* ordered Mg0.5Cd0.5Cu2 (No. 119): DFT (r2SCAN) cell volume per atom 14.2 A^3/atom
* chalcopyrite CuInSe2 (I-42d): DFT (PBEsol) cell volume per atom 24.1 A^3/atom [measured: volume 24.24 Å³/atom (diffraction)]
* MgZnSi2O6 (No. 15): MACE-MPA-0 (machine-learned potential) cell volume per atom 11.5 A^3/atom
* Zr3Cu4Pb2 (P-62m): optB88-vdW cell volume per atom 18.6 A^3/atom
* BaPbTi2O6 (P4/mmm): DFT (PBEsol) cell volume per atom 12.4 A^3/atom
* LiBS2 (I-42d): DFT (PBEsol) cell volume per atom 14.5 A^3/atom
* SnGeSi4O12 (C2): DFT (PBEsol) cell volume per atom 13.6 A^3/atom
* α-GeTe (R3m): DFT (PBEsol) cell volume per atom 26.0 A^3/atom [measured: GeTe (Fm-3m): volume 27.16 Å³/atom (diffraction)]